At the r²SCAN+U level, orthorhombic CoNaCsO<sub>3</sub> (#63) shows a volumetric mass density of 4.85 g/cm^3.
According to r²SCAN+rVV10, EuH2P2O5 (Amm2) has a volumetric mass density of 3.70 g/cm^3, an energy above the lowest-energy combination of other phases of 103 meV per atom and a cohesive energy of 4.93 eV per atom.
At the r2SCAN level, monoclinic RuAg<sub>2</sub>SbO<sub>6</sub> (#5) shows a net magnetization of 0.00 μB per atom.
According to r2SCAN, tetragonal AlNiFeTi (#129) has a calculated energy gap of 0.00 eV.
At the PBE level, cubic AgMg<sub>2</sub>Li (#225) shows a net magnetization of 0.00 μB per atom.
At the r²SCAN+rVV10 level, K4(SO4)Te (R3m) shows an E<sub>form</sub> of -1.77 eV per atom.
At the r²SCAN+U level, triclinic FePO<sub>4</sub> (#1) shows a maximum local moment m<sub>max</sub> of 3.86 μB, a magnetization of 0.00 T and a ferromagnetic stabilization energy relative to the lowest competing magnetic order of -16.6 meV per magnetic atom. In experiments on FePO4 (Pnma), the ordered moment is 4.15 μB (for Fe, at 2 K, by neutron diffraction, on a powder).
According to r²SCAN+U, cubic PtFeKF<sub>6</sub> (#216) has a maximum local moment m<sub>max</sub> of 3.98 μB, a magnetization of 0.25 T and a ferromagnetic stabilization energy relative to the lowest competing magnetic order of 80 meV per magnetic atom.
According to HSEsol, triclinic Be<sub>3</sub>AgBSe<sub>5</sub> (#1) has a calculated smallest direct band-gap energy E<sub>g</sub>,dir of 3.47 eV and a volumetric mass density of 5.13 g/cm^3.
According to r²SCAN+U, rhombohedral VF<sub>3</sub> (#167) has a mean atomic volume of 12.6 Å³ per atom. Experiment gives it a volume of 12.95 Å³/atom (diffraction).
According to r²SCAN+U, monoclinic Co<sub>2</sub>F<sub>5</sub> (#15) has a maximum local moment m<sub>max</sub> of 3.10 μB, a magnetization of 0.00 T and a ferromagnetic stabilization energy relative to the lowest competing magnetic order of -67 meV per magnetic atom.
At the rev-vdW-DF2 level, tetragonal SnH<sub>4</sub> (#88) shows a mean atomic volume of 17.0 Å³ per atom.
According to HSE06, monoclinic SnAg<sub>2</sub>Te<sub>3</sub> (#9) has a net magnetization of 0.00 μB per atom.
According to G0W0 with the Bethe-Salpeter equation (from r²SCAN), orthorhombic BaZn<sub>2</sub>B<sub>2</sub>O<sub>6</sub> (#19) has a G0W0-BSE energy of the first direct exciton of 5.68 eV and a calculated excitonic binding energy entering the optical bandgap of 0.66 eV.
According to r2SCAN, orthorhombic Pd<sub>2</sub>CdF<sub>6</sub> (#18) has a mean atomic volume of 14.0 Å³ per atom.
According to r²SCAN+U+rVV10, cubic CrCsCl<sub>3</sub> (#221) has a volumetric mass density of 3.84 g/cm^3, an energy above the lowest-energy combination of other phases of 16 meV per atom and a density of states at the Fermi level of 0.18 per eV per atom.